SevenNet-0 (machine-learned potential) gives PdIrGe (palladium iridium germanide) (P4/nmm) an enthalpy of formation of -0.37 eV per atom.
MS0 predicts that Ga4AlSb4As (I-4m2) has an average volume per atom of 27.8 Å³ per atom.
DFT (PBEsol) predicts that Sr4CdHgAs4 (strontium cadmium mercury arsenide) (Cm) (-1% (001) biaxial strain) has an energy relative to the unstrained structure of 1.551 meV per atom and a mean in-plane stress σ∥ (positive = tensile) of -0.899 GPa.
DFT (r2SCAN) predicts that Br5 Cl1 Cs2 Ge1 (I4mm) (remark: doubtful) has a hole effective mass mh* harmonically averaged over directions of 1.299 m0.
r2SCAN+SOC gives La2ZrN3 (P-3m1) an average volume per atom of 15.8 Å³ per atom.
DFT (r2SCAN) gives CdSn4SeTe4 (I4mm) (remark: without LO-TO splitting) a top zone-centre optical mode of 136 cm^-1.
AM05 predicts that wurtzite Si0.5Ge0.5 (P63mc) has an average volume per atom of 21.5 Å³ per atom.
MACE-MPA-0+D3(BJ) (machine-learned potential) gives lonsdaleite germanium (sheared by +1.5% between the [0001] and [11-20] axes) a lowest ω_opt(Γ) (< 0 if imaginary) of 73.44 cm^-1.
PET-OMAD-S (machine-learned potential) gives the Mo-Ru compound MoRu3 (Pmm2) an average volume per atom of 13.8 Å³ per atom.
DFT (r2SCAN) gives Cd2 Pb3 Se1 Te4 (R-3m) an enthalpy of formation of -0.50 eV per atom.
MGGAC predicts that B19 VPt has an electronic DOS in a window of about ±0.2 eV centered on the Fermi energy of 1.017 states/eV per atom and an average band velocity magnitude at EF of 3.231 10⁵ m/s.
DFT (r2SCAN) gives barium disilicide (P6/mmm) (-3% (11-20) biaxial strain) (remark: doubtful: the k-mesh, or the interpolation on it, may be too coarse; without LO-TO splitting) a top zone-centre optical mode of 442 cm^-1. In experiments on BaSi2 (orthorhombic, Pnma), the highest zone-centre phonon is 486 cm⁻¹ (film, Raman microscopy).
r2SCAN+D4+SOC gives K2Ag2ThS4 (C2/m) a conduction-band effective mass of 0.65 m0.
TPSS gives CaYCuAg (F-43m) an electronic DOS in a window of about ±0.2 eV centered on the Fermi energy of 0.735 states/eV per atom and an average band velocity magnitude at EF of 5.230 10⁵ m/s.
DFT (r2SCAN) predicts that ordered GaSb0.2As0.8 (I-4m2) has a hole effective mass mh* harmonically averaged over directions of 0.097 m0.
hybrid DFT (HSE06) predicts that ordered Sr0.5Ca0.5O2 (C2) has a calculated smallest direct gap of 5.628 eV.
hybrid DFT (HSE06) gives the Mo-Ta-Nb-Al compound MoTaNbAl9 (Fmm2) an enthalpy of formation of -0.41 eV per atom.
hybrid DFT (HSE06) predicts that the Rh-Pt compound Rh7Pt (Fm-3m) (remark: doubtful: it includes the strain energy of another functional's geometry) has an enthalpy of formation of 0.00 eV per atom.
DFT (PBEsol) gives the Co-Cu compound CoCu5 (P4/mmm) (+0.75% [001] uniaxial strain) an average volume per atom of 11.2 Å³ per atom.
SevenNet-0 (machine-learned potential) gives Pd3Cu5 (Cmmm) (+1.6% uniaxial strain along [001]) a lowest ω_opt(Γ) (< 0 if imaginary) of 59.72 cm^-1.
DFT (r2SCAN) predicts that Pb3Hg2ZnS6 (P3m1) (remark: without LO-TO splitting) has a top zone-centre optical mode of 304 cm^-1.
hybrid DFT (HSE06) predicts that BaCoNiAs2 (barium cobalt nickel arsenide) (I-4m2) (remark: doubtful: it relaxed to a cell whose proportions differ from the given one's by over 8%; without LO-TO splitting) has a top zone-centre optical mode of 246 cm^-1.
DFT (r2SCAN) gives the Cu-Au-Sn compound Cu3Au2Sn (C2/m) (-2% (010) biaxial strain) an electronic DOS in a window of about ±0.2 eV centered on the Fermi energy of 0.296 states/eV per atom.
CAM-B3LYP gives Ge1 O4 Ti1 (Cmmm) (fixed GeSiO4 cell) a calculated band-gap energy of 6.47 eV.